When the (010) face of monoclinic Ge2Sb2Te5 (Cm, monoclinic) (6.0 Å slab) is calculated with revPBE, the ionization potential is 4.10 eV.
We ran GGA-PBEsol on the (010) face of orthorhombic HfTaNbC3 (Imm2, orthorhombic) (4.5 Å slab) and found that its N(E) within ~0.2 eV of EF is 0.389 states/eV per atom.
When the (110) face of face-centered cubic Hf (14.0 Å slab) is calculated with GGA-PBEsol, the work function is 3.40 eV. When Hf (P63/mmc) is measured, the work function is 3.62 eV.
We ran GGA-PBE on neutral Ba_i in tetragonal BaCu3Ga4 (P4/mmm, tetragonal) (32-atom simulation cell, with respect to the elemental phases) (remark: doubtful) and found that its formation enthalpy is 1.10 eV.
When the (100) face of tetragonal GaAl2PAs2 (I-4m2, tetragonal) (8.0 Å slab) is calculated with GGA-PBE, the surface energy σ is 0.70 J/m^2.
We ran GGA-PBE on the (100) face of orthorhombic CsRbO2 (Imm2, orthorhombic) (10.5 Å slab) (remark: doubtful: it includes the strain energy of another functional's geometry) and found that its surface energy σ is 0.34 J/m^2.
We ran DFT-LDA on neutral Vac_Si (site 2 of 2) in orthorhombic GeSi3O8 (Cmmm, orthorhombic) (24-atom host supercell) (remark: doubtful: the moment doesn't fit the electron count, so bands are partly filled on this k-mesh) and found that its net spin magnetisation per cell is 3.079 Bohr magnetons and its highest spin moment of any atom is 0.430 Bohr magnetons.
We ran r²SCAN on monoclinic Al5In3P4As2Sb2 (Cm, monoclinic) (remark: doubtful: it includes the strain energy of another functional's geometry) and found that its E_f is -0.43 eV per atom.
We ran MACE-MPA-0+D3(BJ) (machine-learned potential) on neutral Vac_O (site 7 of 8) in triclinic Mg2GaAl3O8 (P1, triclinic) (28-atom simulation cell, with respect to the elemental phases) and found that its formation enthalpy is 4.23 eV.
We ran GGA-PBEsol on the (110) face of orthorhombic ZrSSe (Imma, orthorhombic) (10.7 Å slab) and found that its ionization potential is 5.79 eV.
When the (010) surface of In2GaAs2Sb (Cm) (6.4 Å film) is calculated with r²SCAN, the electron affinity is 4.44 eV.
When trigonal CdZnO2 (P3m1, trigonal) is calculated with GGA-PBEsol (remark: doubtful), the single-crystal elastic constant C44 is 17.89 GPa, the Poisson's ratio (Voigt–Reuss–Hill average) is 0.403, the longitudinal acoustic velocity (polycrystalline average) is 4.862 km/s, the speed of sound (shear waves, polycrystal) is 1.957 km/s and the Debye temperature from elastic wave velocities is 275.1 K.
When the (11-20) face of CuPt-ordered Ga2PAs (7.8 Å slab) is calculated with HSE06@PBE, the ionization potential is 5.49 eV.
We ran r²SCAN on stannite Cu2ZnGeTe4 and found that its lattice parameter a is 6.034 Å and its c lattice constant is 11.96 Å. Experiment gives it a = 5.95, c = 11.89 Å (powder X-ray diffraction).
We ran GGA-PBE on tetragonal AuIn2 (P4/nmm, tetragonal) and found that its E_f is -0.07 eV per atom. As measured, AuIn2 (Fm-3m) has a formation enthalpy of -18 kcal/mol, or -0.26 eV/atom (298.15 K).
We ran GGA-PBE on InAlTe2 (R-3m) and found that its N(E) within ~0.4 eV of EF is 0.245 states/eV per atom.
When InSe (P-1) is calculated with r2SCAN+D3(BJ), the lattice parameter a is 4.104 Å, the b-axis length is 4.748 Å, the c lattice constant is 6.209 Å, the ρ is 6.009 g/cm3, the average nearest-neighbour interatomic distance is 2.675 Å and the average nearest-neighbor distance around In (CN = 4) is 2.709 Å. Experimentally, InSe (phase not stated) has a density of 5.55 g/cm³.
We ran EAM (force field) on monoclinic Ni3Al4 (C2/m, monoclinic) (remark: without LO-TO splitting) and found that its highest phonon wavenumber at q = 0 (without LO–TO splitting) is 374 cm^-1.
When LiCa2Mg2B3N6 (Fmmm) is calculated with DFT-LDA, the hole effective mass mh* harmonically averaged over directions is 0.805 mₑ.
We ran GGA-PBE on Mn substituting for Fe in LaFe4P12 (Im-3) (12.5% Mn) and found that its N(E) within ~0.4 eV of EF is 0.292 states/eV per atom, its spin polarization ratio near the Fermi energy is -36.29 %, its net spin magnetisation per cell is 2.404 Bohr magnetons and its highest spin moment of any atom is 1.955 Bohr magnetons.
We ran GGA-PBEsol on monoclinic InGaSTe (C2, monoclinic) and found that its mean atomic volume is 26.8 Å³ per atom.
We ran GGA-PBE on cubic TaMn2Al (Fm-3m, cubic) (remark: doubtful: it includes the strain energy of another functional's geometry) and found that its E_f is -0.28 eV per atom.
When rhombohedral LuScSbBi (R3m, rhombohedral) is calculated with WC, the N(E) within ~0.2 eV of EF is 0.178 states/eV per atom and the ⟨vF⟩ is 7.095 10⁵ m/s.
We ran PET-OMat-S (machine-learned potential) on neutral Vac_Zr in tetragonal HfZrO4 (P-4m2, tetragonal) (24-atom simulation cell, with respect to the elemental phases) and found that its formation enthalpy is 16.13 eV.
We ran MACE-MPA-0 (machine-learned potential) on neutral O_i in triclinic Te11Se (P1, triclinic) (supercell of 36 atoms, under tellurium-rich conditions) (remark: doubtful: it relaxed to a cell whose proportions differ from the given one's by over 8%) and found that its formation enthalpy is -0.76 eV.
We ran GGA-PBEsol on cubic CuAg3I4 (P-43m, cubic) and found that its electron effective mass m* is 0.15 mₑ.
When karrooite (MgTi2O5) (Cmcm) is calculated with DFT-LDA, the mean atomic volume is 11.0 Å³ per atom. As measured, it has a volume of 11.37 Å³/atom (diffraction).
We ran GGA-PBE on a neutral Nb-on-Hf antisite in HfNbCN (P4/mmm) (32-atom cell) and found that its N(E) within ~0.4 eV of EF is 0.362 states/eV per atom.
We ran GGA-PBE on orthorhombic PdAuSn8 (C222, orthorhombic) and found that its E_f is -0.15 eV per atom.
When monoclinic WMo3SSe7 (Cm, monoclinic) is calculated with PBE+D3(BJ), the mean atomic volume is 19.4 Å³ per atom.
When the (110) face of chalcopyrite CdGeAs2 (4.2 Å slab) is calculated with DFT-LDA, the surface energy σ is 0.59 J/m^2.
We ran rSCAN on rhombohedral ScInAlGaO6 (R3, rhombohedral) and found that its mean atomic volume is 10.4 Å³ per atom.